Simulation summary

Formula; Symmetry; System; Functional; Calculated bandgap energy [eV]; expt.
BSe3W; P3m1; -; DD-r²SCANH with spin-orbit coupling; 1.70; -
F3NO; R3m; -; HSE06+D3; 8.33; -
columbite-type MgNb2O6; -; -; DD-RSH-CAM with spin-orbit coupling; 6.35; optical gap = 4.2 eV (single crystal, 15 K, optical absorption edge)
LiAsP2S6; R3; -; r2SCAN; 1.97; -
AlO6PSn; P312; -; HSEsol; 4.60; -
half-Heusler LuNiBi; F-43m; -; HSE06; 0.21; -
sillenite-type Bi12O20Si; -; -; HSE06; 3.68; band gap = 3.25 eV (single crystal, spectroscopic ellipsometry)
Ge4PbTe5; R3m; -; r²SCAN+rVV10; 0.73; -
GeSe4Zn2; I-42m; -; an optimally tuned hybrid with spin-orbit coupling; 2.83; -
Ag2CuTaTe4; P-42m; -; HSE06; 1.82; -
O4SiZn2 phase II; -; -; HSE06; 4.73; O4SiZn2 (willemite, R-3): band gap = 5.4 eV
Cs2Hg2Sb4SnZn; Pmn2_1; -; HSE06; 0.00; -
Bi2O7Pb2; Ima2; -; HSE06; 1.51; -
Li2ScSe8Zr4; C2/m; -; r2SCAN; 0.00; -
As2Li3Na3; P2_1/m; -; HSE06; 1.33; -
GeSe; Pnma; no spin; optB86b-vdW; 0.14; GeSe (orthorhombic): band gap = 1.2 eV (approximate value)